Calculated properties

In3P2As [P3m1], -0.5% biaxial strain in the (0001) plane / r²SCAN / strain normal to the (0001) plane 0.288 %
BaZrAl4Ge4 [P2/m], -0.5% (001) biaxial strain / PBE / longest distance from Ba to its first shell of neighbours 3.680 Å / strain normal to the (001) plane 0.612 %
Nb8V2Ge7 [P-31m] / PBE / net moment 0.00 μB per atom
tetragonal WSi2, -1.2% axial strain in the [001] direction / PET-MAD-S 1.6 (machine-learned potential) (remark: without LO-TO splitting) / top optical phonon 461 cm⁻¹ [experiment: WSi2 (I4/mmm): highest zone-centre phonon = 450 cm⁻¹ (film, Raman scattering)]
Mn3Co2Ni7 [P2/m], +1.6% (001) biaxial strain / WC / density of states within about 0.4 eV of the Fermi level 1.312 states/eV per atom / spin polarisation near the Fermi level 17.74 % / largest spin moment on one atom 2.828 μB
Ti2VMn2Zn3 [Amm2] / PBEsol (remark: doubtful) / net moment 0.43 μB per atom
ordered Ta0.25Nb0.75Se2 [P2/m] / PBE / density of states within about 0.4 eV of the Fermi level 0.513 states/eV per atom
Fe5Co3 [Cmmm], -0.75% (001) biaxial strain / MEAM (force field) / energy relative to the unstrained cell 1.453 meV/atom / mean in-plane stress, positive in tension -2.745 GPa
Au4Ag [C2/m] / EAM (force field) / lowest optical phonon at the zone centre (negative if imaginary) 59.10 cm⁻¹
zinc-blende ScN [F-43m] / PBE0 / theoretical smallest direct gap 4.355 eV [experiment: ScN (rock-salt, Fm-3m): smallest direct gap = 2.1 eV]
beta-brass (CuZn) / PET-OMat-S (machine-learned potential) / energy of formation -0.09 eV per atom [experiment: formation enthalpy = -23.9 kJ/mol]
BaSnO3 [Cmmm], on the lattice of PbSnO3 / PBE0@PBE / theoretical band gap 2.97 eV [experiment: BaSnO3 (cubic): band gap = 2.95 eV (single crystal, indirect, undoped, optical absorption)]